{"formula": "Ga3PSb2", "sg": "I-4m2, tetragonal", "xc": "DFT (PBEsol)", "volume [Å³/atom]": 25.5}
{"formula": "Rb5Cl3Br2", "sg": "Immm, orthorhombic", "case": "+1% equibiaxial strain in (001)", "xc": "MACE-MPA-0 (machine-learned potential)", "volume [Å³/atom]": 39.7}
{"formula": "In3Al3P2Sb4", "sg": "P3m1, trigonal", "case": "external pressure of 1 GPa", "xc": "r2SCAN meta-GGA", "volume [Å³/atom]": 28.6}
{"formula": "Y2Si3P4O3", "sg": "P-421m, tetragonal", "xc": "SevenNet-0 (machine-learned potential)", "volume [Å³/atom]": 18.4}
{"formula": "β-Ga2O3", "sg": "C2/m", "case": "+1% uniaxial strain along [010]", "xc": "GFN1-xTB (tight binding)", "volume [Å³/atom]": 11.2, "lab value": "unstrained Ga2O3 (C2/m): volume 10.44 Å³/atom (273 K, diffraction)"}
{"formula": "strontium tin titanium oxide Sr3SnTi2O9", "sg": "P4/mmm, tetragonal", "xc": "DFT (PBE)", "volume [Å³/atom]": 12.8}
{"formula": "strontium ruthenium tin oxide Sr2RuSnO6", "sg": "P4/mmm, tetragonal", "xc": "DFT (PBEsol)", "volume [Å³/atom]": 12.7}
{"formula": "CoGa4 intermetallic", "sg": "Im-3m, cubic", "xc": "MACE-MPA-0 (machine-learned potential)", "volume [Å³/atom]": 16.9}